Computed values

With vdW-DF3-opt2, we obtain for trigonal La₃As₂Bi [P3̄m1, No. 164] a volume of 31.2 Å³/atom.
Calculations on tetragonal ordered Ge₀.₇₅Si₀.₂₅ [P4̄m2, No. 115] (at a pressure of 2 GPa) with DFT-LDA yield a calculated band gap of 0.22 eV.
With GGA-PBEsol, we obtain for orthorhombic Mg₂TaN₃ [Cmc2₁, No. 36] an elastic Debye temperature of 409.4 K.
Calculations on trigonal ordered TiSi₀.₅Ge₁.₅ [P3m1, No. 156] with HSE06 hybrid DFT yield a formation energy of 0.36 eV/atom.
With GGA-PBEsol, we obtain for cubic Na₂HgTe [Fm3̄m, No. 225] (remark: without LO-TO splitting) a highest zone-center phonon of 144 cm-1.
Calculations on trigonal Cs₂AgRhH₆ [P3̄m1, No. 164] with HSE06 hybrid DFT yield a formation energy of -0.32 eV/atom.
Calculations on tetragonal Ag₃CuAl₄ [P4/mmm, No. 123] with r2SCAN meta-GGA yield a density of 6.568 g/cm³, a mean distance to the nearest neighbour of 2.749 Å, a lattice constant a of 4.013 Å, a lattice constant c of 7.771 Å and a mean distance from the Ag site to its 8 nearest neighbours of 2.809 Å.
Calculations on triclinic SnPb₅O₈ [P1̄, No. 2] with rVV10 yield a volume of 18.4 Å³/atom.
Calculations on KLi2Sb [R-3m] with GGA-PBEsol yield a lowest optical phonon at the zone centre (negative if imaginary) of 66.62 cm⁻¹.
Calculations on Sn2Pb3Se2Te3 [R3m] (-1.6% uniaxial strain along [1-100]) with r2SCAN meta-GGA yield a lowest optical phonon at the zone centre (negative if imaginary) of -31.54 cm⁻¹.
Calculations on hexagonal Ni₄GaAs₃ [P6̄m2, No. 187] with GGA-PBEsol yield a volume of 13.8 Å³/atom.
With HSE06 hybrid DFT, we obtain for cubic Pb₃SnO [Pm3̄m, No. 221] a bulk modulus of 60 GPa.
Experimentally, unstrained Sr2AlNbO6 (Fm-3m) has a static permittivity of 19 (ceramic, at 8.3 GHz, sintered in oxygen). Calculations on Sr2AlNbO6 [Fm-3m] (+1.5% uniaxial strain along [111]) with GGA-PBEsol yield a static dielectric constant of 29.6.
With GGA-PBEsol, we obtain for orthorhombic Zr₂TaRu₆Al₃ [Cmmm, No. 65] (at the lattice parameters of Zr₂TaRu₆In₃) (remark: without LO-TO splitting) a highest zone-center phonon of 299 cm-1.
With mBEEF, we obtain for rhombohedral Ba₂Mg₃Si [R3̄m, No. 166] a volume of 29.5 Å³/atom.
With r2SCAN meta-GGA, we obtain for monoclinic SrSe₂ [C2/c, No. 15] a volume of 29.4 Å³/atom.
With r2SCAN meta-GGA, we obtain for CuAl2AsS2 [I-4m2] (on the lattice of CuAl2AsSe2) a calculated band gap of 0.96 eV.
With PET-OMAD-S (machine-learned potential), we obtain for tetragonal TaRhPt₂ [P4/mmm, No. 123] a volume of 14.9 Å³/atom.
With r2SCAN meta-GGA, we obtain for tetragonal silver cadmium iodide [P4̄2m, No. 111] a lowest optical phonon at the zone centre (negative if imaginary) of 24.99 cm⁻¹.
With r2SCAN meta-GGA, we obtain for orthorhombic Li₃TaSe₂Te₂ [Cmm2, No. 35] a volume of 33.5 Å³/atom.
With DFT-LDA, we obtain for half-Heusler TiIrSb [F4̄3m, No. 216] a lowest optical phonon at the zone centre (negative if imaginary) of 201.9 cm⁻¹.
With TPSSh, we obtain for tetragonal Mg₂ZnCdO₄ [I4̄, No. 82] an energy of mixing from MgCdO2 and MgZnO2 in the I-42d structure of 11.05 meV/atom.
As measured, V3B2 (P4/mbm) has a volume of 10.02 Å³/atom (diffraction). With HSE06 hybrid DFT, we obtain for tetragonal V₃B₂ [P4/mbm, No. 127] a volume of 9.6 Å³/atom.
Calculations on Cs3Br2Cl [Cmcm] with PET-OMAD-S (machine-learned potential) yield a transverse speed of sound in a polycrystal of 1.147 km/s and an elastic Debye temperature of 108.1 K.